{"formula": "tetragonal Ag₂MgSnTe₄", "sg": "I4̄2m, tetragonal", "xc": "fully quasi-harmonic phonons in HSE06 (with r2SCAN's k-mesh correction)", "HSE06 fully quasi-harmonic mean linear CTE at 300 K [ppm/K]": 8.4}
{"formula": "orthorhombic MgSiN2", "sg": "Pna21", "xc": "fully quasi-harmonic phonons in HSE06 (with r2SCAN's k-mesh correction)", "HSE06 fully quasi-harmonic mean linear CTE at 300 K [ppm/K]": 3.7, "expt.": "linear thermal expansion coefficient = 3.82 10⁻⁶/K (polycrystal, 300 K)"}